DFT results

Calculations on rhombohedral CaPbTe2 (R-3m, rhombohedral) with PET-OMat-S (machine-learned potential) yield an average volume per atom of 34 Å³ per atom.
Calculations on monoclinic PTeAsSe2 (Cm, monoclinic) with PET-OMat-S+D3(BJ) (machine-learned potential) yield an average volume per atom of 24 Å³ per atom.
Calculations on ferroelectric lithium tantalate (R3c, rhombohedral) with PET-OMat-S (machine-learned potential) yield an average volume per atom of 11 Å³ per atom. Measurements on LiTaO3 (R3c) find a volume of 10.56 Å³/atom (diffraction).
Calculations on cubic CoAu3 (Pm-3m, cubic) with MACE-MPA-0 (machine-learned potential) (remark: not the ground state) yield an average volume per atom of 17 Å³ per atom.
With PBEsol, we obtain for zinc-blende cadmium sulfide (F-43m, cubic) an average volume per atom of 25 Å³ per atom. As measured, CdS (F-43m) has a volume of 24.81 Å³/atom (diffraction).
With r2SCAN, we obtain for HgTe (F-43m) an average volume per atom of 36 Å³ per atom. In the lab, it shows a volume of 33.85 Å³/atom (diffraction).
With PBEsol, we obtain for cubic cobalt (Fm-3m, cubic) an average volume per atom of 10 Å³ per atom. Experiment gives it a volume of 11.17 Å³/atom (diffraction).
Calculations on tetragonal RuNiSi4 (P4/mmm, tetragonal) with MACE-MPA-0 (machine-learned potential) (remark: doubtful: it relaxed to a cell whose proportions differ from the given one's by over 8%) yield an average volume per atom of 14 Å³ per atom.
Calculations on monoclinic NiPt3Si4 (Pm, monoclinic) with PBEsol yield an average volume per atom of 14 Å³ per atom.
With PBE, we obtain for tetragonal LiCuO (I4/mmm, tetragonal) an average volume per atom of 12 Å³ per atom. In the lab, it shows a volume of 11.50 Å³/atom (diffraction).
With LDA, we obtain for delta′-dititanium nitride (I41/amd, tetragonal) an average volume per atom of 12 Å³ per atom. In the lab, Ti2N (I41/amd) shows a volume of 12.58 Å³/atom (diffraction).
Calculations on rhombohedral copper gallium oxide (R3m, rhombohedral) with rev-vdW-DF2 yield an average volume per atom of 12 Å³ per atom. Experiment gives CuGaO2 (R-3m) a volume of 11.32 Å³/atom (diffraction).